Computed values

Crystal  Space group  Case  experimental value  Theory  Calculated bandgap energy [eV]
BaLaCl5  No. 15  -  -  HSE06 hybrid DFT  5.58
β-ZrSi  Cmcm  +2% biaxial strain in the (010) plane  unstrained ZrSi (B27, Pnma): band gap 0 eV (metallic, no gap)  HSE06 hybrid DFT  0.00
Na2PbOTe  No. 123  -  -  r2SCAN+D3(BJ)  0.31
fluorite CaF2  -  -  band gap 12.1 eV  HSE06 hybrid DFT  9.44
Ba2Zn2SiSn  No. 187  -  -  HSE06 hybrid DFT  0.00
CaIn2PbBr6  No. 146  -1.5% uniaxial strain parallel to [0001]  -  r2SCAN meta-GGA  3.32
Al4P2AsSb  R3m  +3% biaxial strain in the (0001) plane, other dimensions held  -  TASK  1.39
Pb2SeTe  R-3m  -  PbSe0.5Te0.5 (alloy, Fm-3m): band gap 0.3 eV (300 K, optical gap)  HSE06 hybrid DFT  0.94